Simulation summary

[HSE] CdSnPAs (No. 24): electron effective mass m* = 0.05 m₀
[r²SCAN] CsNaAg2Se2 (No. 164): heat of formation = -0.78 eV/atom
[GGA-PBEsol] VRhGa (No. 107): theoretical bandgap energy = 0.00 eV
[HSE] Sn3Pb3S2Se4 (No. 5) (remark: doubtful: it includes the strain energy of another functional's geometry): formation energy referenced to the Immm phases of Pb3SSe2 and Sn3SSe2 = 18.46 meV atom⁻¹
[DFT-LDA] C49 TiSi2: volume = 13.7 Å^3/atom [experiment: TiSi2 (Fddd): volume = 14.14 Å³/atom (diffraction)]
[r²SCAN] Ti3C2N (No. 164), [1-100] axis strained uniaxially by +1.6%: theoretical bandgap energy = 0.00 eV
[HISS] Ba2CrNbS6 (No. 225) (remark: not the ground state): highest Γ-point phonon frequency of the simulation cell = 467.1 cm⁻¹, highest spin moment of any atom = 2.887 Bohr magnetons
[r²SCAN] CoAg5 (No. 123): net spin moment = 0.33 μ_B/atom
[PET-OMat-S (machine-learned potential)] Cs2Rb2NaAg3S4 (No. 42): Voigt–Reuss–Hill shear modulus = 11.45 GPa, E_VRH = 28.90 GPa, isotropic Poisson ratio (VRH) = 0.262, v_L (polycrystal) = 2.822 km/s, polycrystalline transverse sound velocity = 1.604 km/s, Θ_D (elastic) = 174.1 K
[r²SCAN] NbB4 (Immm), on the lattice of CrB4: softest optical mode frequency at q = 0 (negative if unstable) = 415.7 cm⁻¹
[DFT-LDA] Mg3PtCu2 (No. 123): theoretical bandgap energy = 0.00 eV
[HSE] LaPd2Ga (No. 166) (remark: without LO-TO splitting): highest optical phonon frequency at Γ = 185 cm⁻¹